First-principles data

Calculations on LaCrMoO6 (C2/m) with r2SCAN+U yield a magnetic moment per atom of 0.00 μB per atom.
With G0W0 with the Bethe-Salpeter equation (from r2SCAN), we obtain for cubic rubidium aluminate (Fd-3m) a calculated E_g^opt (G0W0+BSE) of 5.93 eV, a G0W0-BSE energy of the first direct exciton of 5.94 eV and a calculated electron–hole binding energy counted in the optical gap E_opt of 0.69 eV.
Calculations on tetragonal YTiPO (P4/nmm) with the learned potential PET-MAD, at its own relaxed structure and not DFT's yield a MLIP-relaxed volume of 16.66 Å³ per atom, a ML-potential energy of formation for structures optimised with the same potential of -2.322 eV/atom and a ML-potential decomposition energy (negative if stable, all structures relaxed with the same potential) of 149 meV per atom.
Calculations on Ho5Ni3Be (C2/m) with DFT (r2SCAN) (remark: 4f moments left out) yield a maximum on-site magnetic moment of 0.08 μB, a magnetisation μ_0M of 0.03 T, an absolute spin polarisation at the Fermi level of 1 % and an E(lowest non-FM order) − E(FM) of 10 meV per magnetic atom.
With DFT (r2SCAN), we obtain for orthorhombic calcium zirconium titanium oxide CaZrTiO5 (Pmn21) a cell volume per atom of 13.2 Å³ per atom.
With r2SCAN+D4, we obtain for monoclinic tritellurium dichloride (P21/c) a ρ of 4.38 g/cc and a decomposition energy (negative if stable) of 44 meV per atom. As measured, Te3Cl2 (P21/c) has a density of 4.9 g/cm³ (pycnometry).
Calculations on tetragonal thallium chromium chloride Tl3CrCl5 (P4/mbm) with r2SCAN+U+rVV10 yield a calculated smallest direct gap of 2.57 eV.
With hybrid DFT (HSE06), we obtain for monoclinic calcium lanthanum niobium oxide Ca2LaNbO6 (P21) a calculated bandgap of 5.26 eV.
Calculations on chalcopyrite silver indium sulfide with r2SCAN+rVV10 yield a magnetic moment per atom of 0.00 μB per atom.
Calculations on monoclinic thallium tetrathiophosphate (P21) (treated as non-magnetic) with r2SCAN+rVV10 yield a ρ of 5.96 g/cc and a cohesive energy per atom of 3.33 eV/atom. In the lab, Tl3PS4 (K3PS4 type, Pnma) shows a density of 6.04 g/cm³ (X-ray density, X-ray diffraction).
Calculations on Cs2Au2Bi (C2/c) with hybrid DFT (HSE06) yield a calculated bandgap of 1.89 eV.
Calculations on tetragonal chromium(II,III) oxide (I41/amd) with DFT (r2SCAN) yield a maximum on-site magnetic moment of 2.96 μB and a magnetisation μ_0M of 0.00 T.
Calculations on orthorhombic cesium magnesium iron fluoride CsMgFeF6 (Imma) with r2SCAN+U yield a ΔE_f of -3.20 eV/atom.
With DFT (PBE), we obtain for cubic intermetallic EuGa2 (Fd-3m) a ρ of 7.51 g/cc, a decomposition energy (negative if stable) of 57 meV per atom, a cohesive energy per atom of 2.91 eV/atom and a total density of states (TDOS) at E_F of 0.84 per eV per atom.
With hybrid DFT (HSE06), we obtain for orthorhombic strontium lead oxide SrPbO2 (Fdd2) a calculated smallest direct gap of 2.35 eV.
With DFT (PBE), we obtain for hexagonal niobium cobalt boride NbCo3B2 (P6/mmm) a ρ of 8.13 g/cc, a cohesive energy per atom of 6.18 eV/atom and a total density of states (TDOS) at E_F of 0.49 per eV per atom.
Calculations on Ca4Mn2RuO9 (P1) with r2SCAN+U yield a ρ of 4.38 g/cc and a decomposition energy (negative if stable) of 90 meV per atom.
With DFT (r2SCAN), we obtain for orthorhombic MgAlPS (Pmc21) a ΔE_f of -1.17 eV/atom.
With r2SCAN+U, we obtain for monoclinic FeGa2O3(PO4) (Cm) a ΔE_f of -2.19 eV/atom.
With DFT (r2SCAN), we obtain for LiMo5As4 (I-4) a cell volume per atom of 16.0 Å³ per atom.
With DFT (r2SCAN), we obtain for ZrRu2Be (Fm-3m) a cell volume per atom of 14.2 Å³ per atom.
Calculations on CaGdCu2Ge2 (P-3m1) with DFT (r2SCAN) yield a B_0 of 74 GPa.
With DFT (r2SCAN), we obtain for VMnFeGe (F-43m) a ρ of 7.49 g/cc, a cohesive energy per atom of 4.23 eV/atom and a total density of states (TDOS) at E_F of 0.83 per eV per atom.
With DFT (r2SCAN), we obtain for monoclinic EuH2B2O3 (P21) a ΔE_f of -1.94 eV/atom.
With DFT (PBE), we obtain for D022 NbPd3 (I4/mmm) a calculated bandgap of 0.00 eV.
Calculations on trigonal sodium lithium vanadium chloride NaLiV2Cl6 (P312) with DFT (PBE) yield a magnetic moment per atom of 0.00 μB per atom.
With r2SCAN+rVV10, we obtain for cubic calcium lead iron oxide CaPbFe2O6 (Fm-3m) a magnetic moment per atom of 0.76 μB per atom.
Calculations on trigonal rubidium potassium gold chloride Rb2KAu2Cl (P-3m1) with DFT (r2SCAN) yield a ρ of 5.55 g/cc, a decomposition energy (negative if stable) of 46 meV per atom and a cohesive energy per atom of 2.67 eV/atom.
With a learned potential, on a structure that the potential relaxed and DFT didn't, we obtain for rhombohedral tantalum vanadium carbide TaV2C2 (R3m) a volume after relaxation with a machine-learning interatomic potential instead of DFT of 10.97 Å³ per atom, a MLIP formation energy (MLIP-relaxed structure, no DFT relaxation) of -0.545 eV/atom and a machine-learned force field energy above the hull of competing phases (MLFF-optimised geometry, not optimised by DFT) of 68 meV per atom.
With r2SCAN+U+rVV10, we obtain for Mn2O3 (C2/c) a maximum on-site magnetic moment of 3.26 μB, a magnetisation μ_0M of 0.00 T and an E(lowest non-FM order) − E(FM) of -61.7 meV per magnetic atom. Experiment gives Mn2O3 (Pbca) an ordered moment of 4.2 μB (for Mn, 2 K, neutron powder diffraction).
With r2SCAN+U, we obtain for BaFe2O3 (Imm2) a magnetic moment per atom of 0.00 μB per atom.
With DFT (PBE), we obtain for trigonal Gd3H2O2Cl2 (P-3m1) a ρ of 5.57 g/cc, a decomposition energy (negative if stable) of 43 meV per atom, a cohesive energy per atom of 4.97 eV/atom and a total density of states (TDOS) at E_F of 0.46 per eV per atom.